Calculated properties

crystal; space group; system; method; remark; calculated band gap [eV]; experimental value
NF; P-1; -; HSE06; -; 6.1; -
KMgCuSe2; P2/c; -; HSE06; -; 3.3; -
NpF3; P63/m; -; HSE06; -; 3.5; -
CsAs4N3O6; P6/mmm; -; CAM-B3LYP; -; 6.9; -
WPt2Ni2; C2/m; -; LDA; -; 0.0; -
RbPrSe2; R-3m; pressurized to 0.5 GPa; PBEsol; -; 0.0; -
Pb2BeSSe2; I4mm; -; HSE06; -; 0.5; -
Ga2SbAs; Imm2; -; HSE06; doubtful: a label or description may not fit the structure that was computed; 0.2; GaAs0.5Sb0.5 (alloy, F-43m): band gap = 0.81 eV
carbon dioxide-III; -; -; TASK; -; 9.2; -
Dy2S2Te; I4/mmm; constrained to the Ce2S2Te lattice; PBEsol; -; 0.0; -
C34H22S4; C2/m; pressurized to 0.5 GPa; DD-PBE0; doubtful: the k-mesh, or the interpolation on it, may be too coarse; 1.6; -
AlB4P3As2; R3m; -; HSE06; -; 1.0; -
Zr2SOH2Br2; Pm; -; optB88-vdW; -; 2.3; -
RbLiHgTe2; I-4m2; -; r²SCAN; -; 1.0; -
SeO2 (selenium dioxide); Pmc21; under biaxial strain of +2% in the (010) plane, other dimensions fixed; DSH; -; 6.3; -
KBi2NbSe6; C2/m; -; PBEsol; doubtful: the gap is so narrow that the bands may be crossed or inverted; 0.0; -
GaScIn2N4; I-4m2; -; HSE06; -; 1.3; -
YZrTiNi9; R3m; (0001)-plane biaxial strain: +2%; HISS; -; 0.0; -
Pb3CdSSe3; P4mm; under biaxial strain of +1% in the (001) plane, other dimensions fixed; r²SCAN; -; 0.2; -
TiNb5Al2; P-4m2; -; HSE06; -; 0.0; -
In2Al2NAs3; Pmm2; +2% strain applied along the [001] axis; HSE06; -; 0.0; -
PbHgTe2; C2/m; -; LDA; -; 0.0; -
SbGaCl6; C2; -; DD-r²SCANH; -; 4.9; -
LiAgCrO4; I-4; +2.4% strain applied along the [001] axis; HSE06; -; 3.3; -
PdAuIn4; P4/mmm; -; PBEsol; -; 0.0; -
In2Ga3AlAs6; C2; C2-ordered, unlike-pair fraction 36%; HSE06; -; 1.1; -
TiP2O6F2; P-3; -; r²SCAN; -; 3.6; -
SiP2O7; P63/m; +1% biaxial strain in the (0001) plane; HSE06@PBE; -; 8.0; -
bcc sulfur hexafluoride; Im-3m; pressurized to 6 GPa; HSE06+D3; -; 9.5; -
C8H5ClN4; P-1; -; r²SCAN+D4; -; 3.0; -
Sr3SiO; Pnma; [010]–[001] shear strain: +6.75%; PBEsol; -; 0.2; Sr3SiO (Pnma): optical gap = 0.84 eV (from a Tauc plot for a direct gap, at room temperature, by diffuse reflectance, on a pressed powder)
Ir3Si2; P-3m1; (0001)-plane biaxial strain: +2%; HSE06; -; 0.0; -